We ran GGA-PBEsol on Hg substituting for Al (site 3 of 3) in In2GaAl3N6 (Cm) (11.1% Hg) and found that its length of lattice vector a is 12.08 angstrom, its cell length b is 3.276 angstrom, its unit-cell edge length c is 7.837 angstrom, its mean dopant–neighbour distance over the 4 closest atoms is 2.250 angstrom and its ΔV_atom/V_atom is 2.593 %.

When monoclinic CsHSO₄ is calculated with GGA-PBEsol, the length of lattice vector a is 8.174 angstrom, the cell length b is 5.785 angstrom, the unit-cell edge length c is 11.02 angstrom, the ρ_calc is 3.375 g cm⁻³, the average nearest-neighbour interatomic distance is 1.570 angstrom and the angle between the a and c axes of the conventional cell is 119.7 deg. In experiments on CsHSO4 (P21/c), a = 7.781, b = 8.147, c = 7.722 Å (single crystal, single-crystal X-ray diffraction, on the paper's own axes) and the density is 3.352 g/cm³ (289 K).

When Hf3Zr4N7 (P-1) is calculated with r²SCAN, the length of lattice vector a is 3.215 angstrom, the cell length b is 7.211 angstrom and the unit-cell edge length c is 7.924 angstrom.

When O substituting for Cl in CsHClF (Ima2) (1 in 8) is calculated with GGA-PBEsol, the length of lattice vector a is 8.415 angstrom, the cell length b is 6.874 angstrom, the unit-cell edge length c is 6.637 angstrom, the d_avg (doped site to nearest atom) is 1.029 angstrom and the ΔV_atom/V_atom is -1.238 %.

We ran rev-vdW-DF2 on NiSBr (Pmmn) and found that its length of lattice vector a is 3.368 angstrom, its cell length b is 4.726 angstrom, its unit-cell edge length c is 7.494 angstrom, its ρ_calc is 4.750 g cm⁻³, its average nearest-neighbour interatomic distance is 2.293 angstrom and its average layer-to-layer distance is 7.495 angstrom.

When Sb substituting for Se (next to 2 Mo and 1 W) in a sheet of WMoSe4 (1 in 24) is calculated with GGA-PBEsol, the length of lattice vector a is 3.270 angstrom, the cell length b is 5.666 angstrom, the height difference Δz between the highest and lowest atoms is 3.693 angstrom, the mean dopant–neighbour distance over the 3 closest atoms is 2.759 angstrom and the areal strain based on area per atom is 0.028 %.

We ran GGA-PBE on the point defect Ag_Cu (site 1 of 4) in In₂Cu₃Li (P3̄m1) (16.7% Ag) and found that its length of lattice vector a is 4.256 angstrom, its unit-cell edge length c is 14.90 angstrom, its mean dopant–neighbour distance over the 8 closest atoms is 2.784 angstrom and its ΔV_atom/V_atom is 3.401 %.

We ran GGA-PBEsol on Cd2AsCl (R3m) and found that its length of lattice vector a is 4.403 angstrom, its unit-cell edge length c is 20.42 angstrom, its ρ_calc is 4.871 g cm⁻³, its average nearest-neighbour interatomic distance is 2.594 angstrom and its shortest interatomic distance is 2.530 angstrom.